Relaxed structures from a DFT study of interstitial Ni in BAs (F-43m)

They can include metastable forms and reference structures, such as a clean host or a free molecule. Learned potentials proposed many of the starting structures, and made any amorphous part.

A periodic cell (As27B27Ni, charge +4, net moment 2 μB), relaxed in HSE06 with forces of up to 0.11 eV/Å left:
55
Lattice="-7.1767 0 7.1767 0 7.1767 7.1767 -7.1767 7.1767 0" pbc="T T T"
B -0.013 0.008 0.015
B -2.38 2.381 0.01
B -4.82 4.819 0.013
B -2.384 0.029 2.371
B -4.795 2.406 2.392
B -0.024 2.384 2.372
B -7.175 4.812 2.372
B -2.405 4.791 2.393
B -4.818 7.168 2.372
As -3.6 3.598 3.617
As -5.992 5.987 3.618
As -8.385 8.386 3.617
B -4.819 0.03 4.814
B -7.17 2.379 4.813
B -2.407 2.407 4.784
B -9.53 4.847 4.819
B -4.793 4.789 4.783
B -0.029 4.819 4.814
B -7.188 7.187 4.773
B -2.378 7.165 4.815
B -4.848 9.532 4.816
As -5.987 3.599 6.007
As -8.362 6.01 6.025
As -3.603 5.984 6.006
As -10.774 8.389 6.007
As -6.011 8.363 6.023
As -8.388 10.773 6.007
B -4.813 2.384 7.173
B -7.185 4.787 7.175
B -2.386 4.812 7.171
B -9.589 7.188 7.175
B -4.786 7.186 7.174
B -7.19 9.585 7.176
As -10.774 10.773 8.317
As -8.385 3.604 8.396
As -10.77 5.986 8.397
As -6.01 6.011 8.377
As -13.172 8.376 8.392
As -8.366 8.363 8.379
As -3.605 8.389 8.395
As -5.99 10.77 8.396
As -8.383 13.17 8.395
B -4.831 4.834 9.524
B -9.546 9.538 9.527
B -7.187 7.188 9.582
As -8.384 5.987 10.788
As -10.769 8.282 10.791
As -5.989 8.386 10.79
As -13.26 10.778 10.797
Ni -10.781 10.773 10.821
As -8.295 10.77 10.794
As -10.779 13.265 10.794
As -8.373 8.371 13.188
As -13.179 13.18 13.188
As -10.778 10.777 13.272

A periodic cell (As27B27Ni, charge +1, net moment 1 μB), relaxed in DD-RSH-CAM:
55
Lattice="-7.1767 0 7.1767 0 7.1767 7.1767 -7.1767 7.1767 0" pbc="T T T"
B -2.388 2.387 0.041
B -4.811 4.81 0.041
B -7.188 7.187 0.028
B -2.392 0.029 2.4
B -4.797 2.405 2.414
B -0.019 2.389 2.4
B -7.18 4.808 2.4
B -2.402 4.792 2.413
B -4.807 7.168 2.4
As -3.599 3.599 3.599
As -5.994 5.989 3.599
As -8.382 8.385 3.599
B -4.814 0.031 4.821
B -7.179 2.385 4.821
B -2.403 2.405 4.801
B -9.562 4.829 4.846
B -4.797 4.791 4.801
B -0.02 4.812 4.821
B -7.188 7.187 4.8
B -2.385 7.165 4.822
B -4.814 9.544 4.847
As -5.995 3.597 5.99
As -8.373 6.002 6
As -3.601 5.988 5.989
As -10.775 8.385 5.989
As -6.003 8.372 6
As -8.382 10.776 5.989
B -4.809 2.389 7.176
B -7.189 4.792 7.193
B -2.39 4.808 7.175
B -9.585 7.185 7.193
B -4.791 7.189 7.192
B -7.187 9.582 7.192
As -10.776 10.775 8.294
As -8.38 3.599 8.386
As -10.774 5.989 8.386
As -6.008 6.008 8.364
As -13.164 8.382 8.384
As -8.368 8.366 8.364
As -3.602 8.384 8.386
As -5.996 10.774 8.386
As -8.388 13.168 8.384
B -4.824 4.841 9.543
B -9.552 9.532 9.543
B -7.188 7.187 9.59
Ni -10.776 10.771 10.745
As -8.381 5.988 10.775
As -10.766 8.293 10.777
As -5.995 8.384 10.775
As -13.243 10.783 10.777
As -8.309 10.768 10.777
As -10.786 13.256 10.777
As -8.384 8.378 13.176
As -13.169 13.173 13.176
As -10.776 10.775 13.257

A periodic cell (As27B27Ni), relaxed in DD-RSH-CAM with forces of up to 0.13 eV/Å left:
55
Lattice="-7.1767 0 7.1767 0 7.1767 7.1767 -7.1767 7.1767 0" pbc="T T T"
B -0.011 0.011 0.023
B -2.395 2.395 0.031
B -4.806 4.805 0.033
B -2.396 0.021 2.404
B -4.796 2.403 2.412
B -0.019 2.396 2.406
B -7.18 4.802 2.404
B -2.404 4.794 2.413
B -4.805 7.176 2.404
As -3.6 3.598 3.602
As -5.994 5.99 3.601
As -8.382 8.383 3.601
B -4.807 0.024 4.816
B -7.177 2.392 4.816
B -2.404 2.404 4.802
B -9.568 4.812 4.831
B -4.795 4.794 4.803
B -0.024 4.805 4.816
B -7.188 7.186 4.801
B -2.392 7.174 4.816
B -4.811 9.561 4.835
As -5.992 3.599 5.994
As -8.382 5.992 5.992
As -3.599 5.99 5.995
As -10.776 8.384 5.994
As -5.994 8.379 5.993
As -8.384 10.775 5.995
B -4.805 2.394 7.184
B -7.191 4.794 7.193
B -2.393 4.804 7.184
B -9.58 7.183 7.191
B -4.796 7.189 7.193
B -7.184 9.578 7.192
As -10.775 10.775 8.32
As -8.383 3.599 8.386
As -10.776 5.992 8.386
As -5.999 5.997 8.374
As -13.168 8.384 8.388
As -8.376 8.374 8.372
As -3.6 8.383 8.385
As -5.994 10.775 8.386
As -8.385 13.168 8.387
B -4.824 4.828 9.568
B -7.187 7.186 9.584
B -9.547 9.543 9.564
Ni -10.777 10.763 10.718
As -8.382 5.991 10.778
As -10.767 8.319 10.773
As -5.993 8.383 10.778
As -13.227 10.786 10.776
As -8.325 10.765 10.773
As -10.785 13.23 10.774
As -8.385 8.383 13.173
As -10.779 10.777 13.229
As -13.169 13.168 13.173

A periodic cell (As27B27Ni, charge +2), relaxed in DD-RSH-CAM with forces of up to 0.17 eV/Å left:
55
Lattice="-7.1767 0 7.1767 0 7.1767 7.1767 -7.1767 7.1767 0" pbc="T T T"
B -0.036 2.362 2.347
B -2.413 4.778 2.396
B -4.814 7.159 2.379
As -3.607 3.585 3.588
As -5.994 5.971 3.588
As -8.393 8.367 3.6
B -2.414 2.392 4.779
B -9.525 4.809 4.787
B -4.801 4.777 4.78
B -0.034 4.795 4.792
B -7.192 7.169 4.767
B -2.404 7.167 4.788
B -4.839 9.501 4.784
As -5.995 3.583 5.972
As -8.369 5.99 6.027
As -3.608 5.972 5.972
As -6.012 8.35 6.028
As -10.78 8.372 5.976
As -8.397 10.76 5.977
B -4.813 2.376 7.153
B -7.185 4.762 7.176
B -2.399 4.792 7.154
B -9.6 7.176 7.177
B -4.786 7.163 7.175
B -0.017 7.171 7.17
B -2.391 9.544 7.187
B -7.201 9.578 7.177
B -4.822 11.973 7.196
As -10.778 10.753 8.3
As -8.392 3.592 8.38
As -10.78 5.979 8.387
As -6.006 5.986 8.382
As -13.169 8.36 8.36
As -8.391 8.368 8.38
As -3.613 8.372 8.381
As -6.004 10.756 8.387
As -8.384 13.146 8.361
B -4.799 4.78 9.486
B -2.39 7.187 9.525
B -7.199 7.176 9.576
B -9.597 9.577 9.558
B -4.802 9.568 9.574
B -7.182 11.968 9.556
As -8.398 5.979 10.767
As -10.79 8.316 10.759
As -6.003 8.376 10.767
As -13.282 10.722 10.79
As -8.337 10.764 10.759
As -10.747 13.261 10.797
Ni -10.99 10.964 10.965
B -4.821 7.19 11.97
B -7.191 9.557 11.966
As -8.388 8.363 13.154
As -13.176 13.152 13.159
As -10.782 10.765 13.291

A periodic cell (As27B27Ni, charge +2), relaxed in DD-RSH-CAM:
55
Lattice="-7.1767 0 7.1767 0 7.1767 7.1767 -7.1767 7.1767 0" pbc="T T T"
B -0.034 2.377 2.377
B -2.414 4.78 2.394
B -4.817 7.156 2.378
As -3.609 3.587 3.597
As -6.004 5.978 3.597
As -8.395 8.373 3.596
B -2.414 2.394 4.781
B -9.568 4.822 4.823
B -4.806 4.781 4.781
B -0.03 4.8 4.799
B -7.201 7.175 4.778
B -2.397 7.156 4.8
B -4.83 9.523 4.823
As -6.003 3.587 5.985
As -8.383 5.993 6.005
As -3.611 5.976 5.984
As -10.785 8.374 5.983
As -6.019 8.357 6.005
As -8.394 10.765 5.983
B -4.819 2.377 7.158
B -7.2 4.778 7.173
B -2.4 4.797 7.159
B -9.599 7.177 7.175
B -4.8 7.176 7.173
B -0.019 7.175 7.185
B -7.201 9.574 7.174
B -2.398 9.552 7.194
B -4.822 11.975 7.195
As -10.789 10.766 8.292
As -8.393 3.588 8.382
As -10.783 5.977 8.382
As -6.018 5.995 8.364
As -13.176 8.371 8.379
As -8.382 8.357 8.367
As -3.614 8.375 8.381
As -6.005 10.761 8.382
As -8.396 13.158 8.377
B -4.832 4.827 9.527
B -9.571 9.53 9.53
B -7.199 7.175 9.574
B -2.403 7.195 9.553
B -4.805 9.572 9.571
B -7.187 11.974 9.553
As -8.395 5.976 10.773
As -10.784 8.282 10.775
As -6.005 8.376 10.771
As -13.257 10.764 10.772
Ni -10.788 10.768 10.769
As -8.313 10.762 10.773
As -10.79 13.248 10.775
B -4.825 7.196 11.975
B -7.189 9.552 11.977
As -8.392 8.365 13.17
As -13.18 13.16 13.169
As -10.787 10.762 13.257

A periodic cell (As27B27Ni, charge +4, net moment 4 μB), relaxed in DD-RSH-CAM with forces of up to 0.16 eV/Å left:
55
Lattice="-7.1767 0 7.1767 0 7.1767 7.1767 -7.1767 7.1767 0" pbc="T T T"
B -2.365 2.365 0.02
B -4.811 4.807 0.02
B -7.176 7.175 0.008
B -7.167 4.808 2.375
B -9.544 7.184 2.376
B -4.809 7.165 2.376
B -7.186 9.541 2.375
As -3.588 3.587 3.591
As -5.979 5.971 3.596
As -8.374 8.379 3.596
B -4.808 0.013 4.807
B -7.159 2.371 4.809
B -2.392 2.385 4.777
B -9.527 4.823 4.836
B -4.784 4.788 4.777
B -0.018 4.802 4.809
B -7.176 7.174 4.78
B -2.369 7.16 4.807
B -4.826 9.526 4.836
As -5.974 3.583 5.985
As -8.357 5.998 6.01
As -3.587 5.97 5.986
As -10.767 8.38 5.986
As -5.997 8.353 6.01
As -8.379 10.767 5.985
B -4.806 2.369 7.159
B -7.175 4.772 7.171
B -2.371 4.804 7.159
B -9.582 7.176 7.172
B -4.771 7.174 7.172
B -7.178 9.577 7.171
As -6 6.004 8.349
As -8.354 8.346 8.349
As -10.765 10.763 8.269
As -8.37 3.587 8.382
As -10.769 5.977 8.382
As -13.16 8.367 8.377
As -3.585 8.373 8.382
As -5.983 10.763 8.382
As -8.369 13.159 8.377
B -4.829 4.824 9.512
B -9.524 9.525 9.513
B -9.57 4.783 9.56
B -7.177 7.175 9.566
B -4.784 9.566 9.56
As -8.374 5.977 10.765
As -10.758 8.26 10.773
As -5.979 8.373 10.765
As -13.261 10.774 10.773
Ni -10.765 10.764 10.754
As -8.269 10.753 10.773
As -10.772 13.266 10.773
As -8.364 8.36 13.171
As -13.166 13.166 13.17
As -10.765 10.764 13.277

A periodic cell (As27B27Ni, charge +4), relaxed in DD-RSH-CAM with forces of up to 0.28 eV/Å left:
55
Lattice="-7.1767 0 7.1767 0 7.1767 7.1767 -7.1767 7.1767 0" pbc="T T T"
B -0.012 0.008 0.011
B -2.372 2.384 0.013
B -4.818 4.825 0.017
B -2.389 0.028 2.372
B -4.793 2.406 2.387
B -0.029 2.379 2.377
B -7.178 4.81 2.372
B -2.402 4.793 2.394
B -4.816 7.169 2.38
As -3.599 3.598 3.617
As -5.997 5.981 3.617
As -8.39 8.381 3.616
B -4.817 0.037 4.815
B -7.168 2.383 4.811
B -2.41 2.403 4.784
B -4.795 4.788 4.781
B -0.032 4.817 4.819
B -9.517 4.853 4.81
B -7.188 7.187 4.773
B -2.379 7.164 4.813
B -4.838 9.513 4.807
As -5.986 3.599 6.012
As -8.364 6.006 6.021
As -3.604 5.984 6.005
As -10.773 8.392 6.015
As -6.012 8.357 6.012
As -8.388 10.77 6.008
B -4.818 2.382 7.179
B -7.184 4.787 7.178
B -2.391 4.808 7.17
B -9.587 7.187 7.177
B -4.787 7.189 7.167
B -7.183 9.584 7.167
As -10.767 10.771 8.328
As -8.385 3.602 8.4
As -10.771 5.988 8.404
As -6.005 6.013 8.37
As -13.174 8.375 8.397
As -8.357 8.363 8.373
As -3.606 8.386 8.39
As -5.993 10.769 8.395
As -8.383 13.17 8.394
B -4.839 4.835 9.523
B -9.537 9.532 9.53
B -7.181 7.188 9.575
As -8.38 5.99 10.787
As -10.751 8.284 10.773
As -5.99 8.388 10.791
As -13.271 10.792 10.781
As -8.303 10.755 10.788
As -10.787 13.268 10.796
Ni -10.824 10.795 10.868
As -8.375 8.373 13.187
As -13.174 13.178 13.187
As -10.766 10.79 13.284

A periodic cell (As27B27Ni, charge +4, net moment 2 μB), relaxed in DD-RSH-CAM with forces of up to 0.10 eV/Å left:
55
Lattice="-7.1767 0 7.1767 0 7.1767 7.1767 -7.1767 7.1767 0" pbc="T T T"
B -0.011 0.009 0.009
B -2.382 2.378 0.02
B -4.82 4.816 0.021
B -2.384 0.027 2.377
B -4.794 2.405 2.394
B -0.027 2.384 2.375
B -7.173 4.814 2.377
B -2.406 4.791 2.393
B -4.816 7.168 2.375
As -3.6 3.598 3.616
As -5.99 5.988 3.615
As -8.384 8.386 3.614
B -4.818 0.033 4.812
B -7.168 2.38 4.814
B -2.405 2.406 4.781
B -9.528 4.846 4.827
B -4.793 4.792 4.782
B -0.034 4.817 4.812
B -7.187 7.186 4.775
B -2.381 7.164 4.813
B -4.847 9.524 4.824
As -5.988 3.601 6.006
As -8.359 6.014 6.027
As -3.603 5.985 6.008
As -10.773 8.388 6.006
As -6.012 8.362 6.027
As -8.388 10.772 6.007
B -4.815 2.384 7.166
B -7.188 4.785 7.175
B -2.382 4.815 7.168
B -9.59 7.186 7.175
B -4.784 7.187 7.178
B -7.187 9.589 7.177
As -10.775 10.773 8.298
As -8.385 3.6 8.4
As -10.774 5.989 8.399
As -6.015 6.013 8.373
As -13.173 8.378 8.394
As -8.36 8.358 8.372
As -3.6 8.386 8.403
As -5.991 10.774 8.402
As -8.38 13.173 8.395
B -4.84 4.84 9.521
B -9.536 9.532 9.523
B -7.188 7.186 9.579
As -8.387 5.989 10.79
As -10.77 8.275 10.789
As -5.991 8.386 10.79
As -13.276 10.78 10.792
Ni -10.784 10.775 10.804
As -8.283 10.769 10.79
As -10.781 13.275 10.792
As -8.379 8.376 13.188
As -13.173 13.173 13.186
As -10.777 10.774 13.292
